Computed values

ordered Mg0.25Cd0.5Zn0.25O in P3m1 | DFT-PBE | E_f: -1.47 eV per atom
La3TiO6 in Pm | MACE-MPA-0 (machine-learned potential) | E_f: -3.44 eV per atom
La2PbSnO6 in R-3 | DFT-PBE | E_f: -2.32 eV per atom
Rb4TiSe4 in P-43m | MACE-MPA-0 (machine-learned potential) | E_f: -1.19 eV per atom
PbHgSeTe in Pmm2 | DFT-PBE | E_f: -0.21 eV per atom
B20 AlPt in P213 | DFT-PBE (remark: doubtful: it includes the strain energy of another functional's geometry) | E_f: -1.03 eV per atom; vs lab value: formation enthalpy = -199.9 kJ/mol (quoted from the de Boer and Pretorius compilations)
ordered Hf0.2Zr0.8SSe in P3m1 | PBE+D3(BJ) | E_f: -1.52 eV per atom
PdNiTl in Pnma | DFT-PBE | E_f: 0.08 eV per atom
Pb7S4Se3 in R3m | SCAN (remark: doubtful: it includes the strain energy of another functional's geometry) | E_f: -0.61 eV per atom
Sn3SSeTe in C2, ordered C2 structure with 57% unlike-atom pairs | PET-OMat-S (machine-learned potential) | E_f: -0.37 eV per atom
WMo2Si6 in C222 | DFT (r2SCAN) | E_f: -0.38 eV per atom
CoNi2Si6 in Immm | optB86b-vdW | E_f: -0.41 eV per atom